| formula | symmetry | system | functional | remark | result | experiment |
|---|---|---|---|---|---|---|
| beta-molybdenum disilicide | - | - | PET-OMAD-S (machine-learned potential) | - | elastic modulus C44 127.0 GPa; Poisson's ratio (Voigt–Reuss–Hill average) 0.229; isotropic aggregate V_P 7.716 km s⁻¹; S-wave velocity of the polycrystalline material 4.574 km s⁻¹; Debye temperature (elastic) 637.9 K | MoSi2 (I4/mmm): Debye temperature = 759 K (single crystal, from elastic constants, from pulse-echo elastic constants at room temperature); MoSi2 (tetragonal, I4/mmm): Poisson's ratio = 0.165 |
| WO2Cl2 (tungsten(VI) dichloride dioxide) | Pmc2_1, #26 | uniaxial [100] strain of -3% | LDA | doubtful | hole effective mass m_h* harmonically averaged over directions 1.576 m_0 | - |
| W3MoO12 | Pmm2 | -1.5% biaxial strain in the (001) plane | PBEsol | - | theoretical band gap 0.3 eV | - |
| SnGeS2 | R-3m, #166 | - | SevenNet-l3i5 (machine-learned potential) | - | elastic modulus C44 43.86 GPa | - |
| antiperovskite Fe3PdN | - | lattice fixed to that of Fe3NiN | PBEsol | - | net magnetic moment μ 1.5 μB/atom | - |
| α-GeTe | R3m | +2.25% biaxial strain in the (0001) plane | PBE | - | strain energy per atom 7.370 meV per atom; average in-plane stress (tensile positive) 1.826 GPa | - |
| Cd2HgZnTe4 | Cm, #8 | - | PBEsol | - | a-axis lattice constant 28.96 Å; b-axis length 4.291 Å; c lattice constant 7.881 Å; mass density 6.791 g/cm^3; mean nearest-neighbour (NN) spacing 2.713 Å; angle β between the conventional lattice vectors a and c 90.05 degrees | - |
| tetrataenite (NiFe) | - | - | PBEsol | - | B_0 206 GPa | - |
| In2Ga2P3As | R3m | - | HSE06 | - | theoretical band gap 1.0 eV | - |
| Mo3WSe8 | Imm2, #44 | under biaxial strain of +3.6% in the (010) plane | r2SCAN+rVV10 | - | theoretical minimum vertical band gap 1.072 eV | - |
| HfPtS2Se2 | Pm, #6 | - | PBE+D3(BJ) | - | isotropic shear modulus μ (Hill approximation) 25.01 GPa; VRH-averaged elastic modulus E 62.54 GPa; Poisson's ratio (Voigt–Reuss–Hill average) 0.251; hole effective mass m_h* harmonically averaged over directions 0.727 m_0 | - |
| Ga4Al2PAs5 | Cm, #8 | under biaxial strain of -1.5% in the (100) plane | GFN1-xTB (tight binding) | - | strain energy per atom 4.220 meV per atom; average in-plane stress (tensile positive) -2.039 GPa | - |